Simulation summary

[Boltzmann equation in the hybrid HSE06] orthorhombic CaO3 in Aea2, temperature: 300: average lattice thermal conductivity at room temperature from the Boltzmann transport equation (HSE06) = 3.14 W/(m K), lowest directional lattice thermal conductivity at room temperature from the Boltzmann transport equation with HSE06 = 3.07 W/(m K), anisotropy factor κ_lat(max)/κ_lat(min) at room temperature from the BTE with the HSE06 hybrid functional = 1.07, average phonon broadening relative to mode frequency at room temperature from the BTE with the HSE06 hybrid functional = 6.43 %, coherence fraction κC/κL at room temperature (HSE06, BTE) = 12.71 %
[at 0 K, r2SCAN+rVV10] ZnTe: maximum rij^S = 4.15 pm/V, maximum clamped electro-optic figure of merit n³r = 90.8 pm/V, largest clamped electro-optic figure of merit n³r/ε with ε along the field = 8.82 pm/V
[r2SCAN] (11-20) hexagonal La3CSb surface in P63/mmc: work function Φ = 2.81 eV
[r2SCAN] (100) monoclinic TlAs surface in C2/m: work function Φ = 3.34 eV
[PBEsol] tetragonal Al2Co3Si in P4/mmm, compare: elements: PBEsol equilibrium volume = 10.98 Å³/atom, PBEsol formation energy = -0.629 eV/atom, largest magnetic moment on any atom in GGA-PBEsol = 0.48 μB
[r2SCAN] orthorhombic Ag5Pd3 in Cmmm: ratio of the second-largest to the largest principal plasma energy = 0.99, integrated solar absorptance A_sol of an optically flat surface = 35 %, T_vis (daylight, 10 nm thick film) = 34 %, −ε1/ε2 at 633 nm = 0.42, reflectance at 633 nm = 57 %, 633 nm reflectivity contrast between light polarizations = 2 points
[r2SCAN+rVV10] wolframite-type WMgO4: cell volume per atom = 10.8 Å³/atom; vs experiment: volume 10.98 Å³/atom (diffraction)
[r2SCAN] cubic MgO in F-43m: cell volume per atom = 11.9 Å³/atom; vs experiment: MgO (Fm-3m): volume 9.44 Å³/atom (diffraction)
[r2SCAN] Sc3GaC in Pm-3m, (110) surface: surface energy γ = 1.73 J/m2
[r2SCAN] orthorhombic AgRu5Sc6 in Immm: mass per unit volume = 7.30 g/cm³, energy relative to the most stable decomposition products = -3 meV/atom, atomization energy per atom = 5.44 eV/atom, density of states at the Fermi energy = 0.55 per eV per atom
[r2SCANh] LiHgPO4 in P-421m: static dielectric constant ε0 = 8.0
[G0W0@r2SCAN, with spin-orbit coupling where it matters, at 300 K] monoclinic NbAlO4: electron DOS effective mass (G0W0) = 3.84 m0
[r2SCAN, from the optical spectrum] rhombohedral Zr5C4 in R-3m: intraband plasma energy ħω_p = 2.61 eV
[r2SCAN] (021) orthorhombic Ir6HfY5 surface in Cmmm: surface energy γ = 1.59 J/m2
[r2SCAN] monoclinic SnGe2O6 in C2/c: bulk modulus K = 78 GPa
[r2SCAN] tetragonal SnHf2Sc in P4/mmm: G = 46 GPa, Young's modulus = 119 GPa
[Meep, on r2SCAN with the gap of HSE06] monoclinic Re2La3O10 in C2/m: WGP extinction ratio at 248 nm = 20.2 dB, pass-axis transmittance of the wire grid at 248 nm = 49 %
[r2SCAN] K2HgSnTe4 in I-42m, (100) surface: surface energy γ = 0.20 J/m2
[r2SCAN] monoclinic UPb2CaO6 in P21/c: cell volume per atom = 15.7 Å³/atom
[Boltzmann equation in r2SCAN+U, with Ni's mass set to 117.4] orthorhombic NiSO4 in Cmcm, temperature: 300, mass of: Ni, mass: 117.4: r2SCAN+U BTE mode-averaged phonon linewidth normalized by frequency at room temperature with mass substitution on one element = 1.58 %, interband tunnelling share of the lattice thermal conductivity at room temperature (Boltzmann equation, r²SCAN+U, modified mass for one element) = 1.77 %, proportion of heat-carrying phonon scattering caused by 4-phonon interactions at room temperature (Peierls-Boltzmann equation, r2SCAN with a Hubbard U correction, one element assigned a different mass) = 6.3 %, mean free path Λ50 at which the normalised cumulative κ_lat reaches 0.5 (r²SCAN+U BTE, one element's mass modified, T = 300 K) = 39.6 nm
[r2SCAN] wurtzite-stannite SnZnCu2S4: lattice contribution to the thermal conductivity along a at room temperature (Boltzmann transport, r2SCAN functional) = 9.47 W/(m K), b-axis κl at room temperature obtained by solving the BTE with the r²SCAN functional = 8.14 W/(m K), c-axis lattice thermal conductivity at room temperature from the Boltzmann transport equation with r2SCAN = 9.19 W/(m K), phonon mean free path at 50% cumulative lattice thermal conductivity at room temperature (BTE, r2SCAN) = 191.7 nm, isotope-pure κph at room temperature, averaged over directions (BTE, r2SCAN) = 9.04 W/(m K), four-phonon contribution to the total scattering rate of heat-carrying phonons at room temperature (BTE, r2SCAN) = 17.0 %; vs experiment: SnZnCu2S4 (I-4): thermal conductivity 4.72 W/(m K) (300 K), thermal conductivity 5.1 W/(m K) (single crystal, 295 K, 3-omega method)
[HSE06] tetragonal AlAgGeSe4 in I-4: calculated lowest direct bandgap = 2.50 eV
[r2SCAN] hexagonal GaV4GeC2 in P-6m2: heat of formation = -0.56 eV/atom
[HSE06] tetragonal MnSr2SbO6 in I4/m, temperature: 300 (remark: without scattering by spins): κph at room temperature along the most thermally conductive direction, from the BTE at the HSE06 level = 3.97 W/(m K), HSE06-BTE average κ_lat at room temperature with no isotope scattering = 3.73 W/(m K), aa component of the lattice thermal conductivity tensor at room temperature (phonon Boltzmann equation, DFT-HSE06) = 3.97 W/(m K), κL along b at room temperature (BTE, HSE06) = 3.97 W/(m K), BTE-predicted c-direction phonon thermal conductivity κph at room temperature in HSE06 = 3.23 W/(m K)
[HSE06] monoclinic Ta3YO9 in P21/m: calculated lowest direct bandgap = 5.09 eV, calculated SOC-corrected band gap = 4.89 eV
[DD-r2SCANH] KDySe4 in P4/nbm (remark: 4f levels left out): calculated energy band gap = 1.53 eV
[r2SCAN] rhombohedral Sc8N5 in R-3m: bulk modulus K = 123 GPa
[r2SCAN] orthorhombic Ni5Mn in Cmmm: calculated energy band gap = 0.00 eV
[r2SCAN] Ti5Ge2C3 in R-3m: bulk modulus K = 179 GPa
[r2SCAN] tetragonal Pd4Th in P4/m: heat of formation = -0.80 eV/atom
[r2SCAN+rVV10] (10-10) trigonal Al2Co3Fe surface in P-3m1: surface energy γ = 2.92 J/m2
[r2SCAN+rVV10] CdAl4As4Se in Cm: mass per unit volume = 4.21 g/cm³, energy relative to the most stable decomposition products = 10 meV/atom, atomization energy per atom = 3.75 eV/atom